PBEsol run on CSi3 [P3m1], (11-20) facet, 6.7 Å thick layer finished: electron affinity (EA) = 4.60 eV
PBE run on Na2TaNbO6 [P4/m] finished: bulk elastic modulus = 135 GPa
PBEsol run on Mg2SnSiO6 [R3], antimony incorporated on the silicon sublattice, substituted fraction x = 1/4 finished: unit-cell edge length a = 5.124 Å, lattice parameter c = 13.82 Å, average bond length at the dopant site (6 nearest neighbors) = 2.087 Å, atomic volume change ΔΩ/Ω_0 = 4.722 %
PBEsol run on Ga2Al2SiO8 [C2/m], (001) facet, 22.4 Å thick layer finished: specific surface energy = 1.60 J/m²
PBE run on InSb [Pa-3], (001) surface, 7.9 Å film (remark: doubtful: it includes the strain energy of another functional's geometry) finished: specific surface energy = 0.26 J/m²
PBE run on Ti2AlC MAX phase [P6_3/mmc], (10-10) facet, 8.0 Å thick layer finished: mean density of states in a window of roughly ±0.2 eV centred on E_F = 0.702 states/eV per atom
r2SCAN run on diamond cubic Si [Fd-3m], (001) surface, 8.2 Å film, hydrogen-capped finished: ionization potential = 5.31 eV
vdW-DF2 run on GaAlPSb [R3m], arsenic incorporated on the phosphorus sublattice, substituted fraction x = 1/7 finished: mean density of states in a window of roughly ±0.4 eV centred on E_F = 0.049 states/eV per atom
GFN1-xTB (tight binding) run on W2MoS6 [Cm] finished: calculated largest energy gap near the Fermi level = 1.532 eV, calculated occupied-unoccupied gap = 1.532 eV
LDA run on Au2O3 (gold sesquioxide) [Fdd2], (010) facet, 9.6 Å thick layer (remark: doubtful: it includes the strain energy of another functional's geometry) finished: specific surface energy = 1.62 J/m²
PBEsol run on MgAg2 [Cmcm], (001) facet, 7.1 Å thick layer finished: mean density of states in a window of roughly ±0.2 eV centred on E_F = 0.365 states/eV per atom
revTPSS run on zinc-blende cadmium(II) telluride, (110) facet, 13.8 Å thick layer finished: electron affinity (EA) = 3.80 eV; vs lab value: CdTe (F-43m): electron affinity 4.28 eV
r²SCAN+rVV10 run on In2AsP [P3m1], (11-20) facet, 6.3 Å thick layer finished: ionization potential = 5.58 eV
PBE run on In2GaAlN4 [Cm] finished: conduction-band effective mass = 0.11 m₀
PET-OMAD-S (machine-learned potential) run on Ga2AsSb [P3m1] finished: ΔE_f = -0.18 eV atom⁻¹
LDA run on PbSnO2 [Pmm2] finished: calculated VBM–CBM gap = 0.31 eV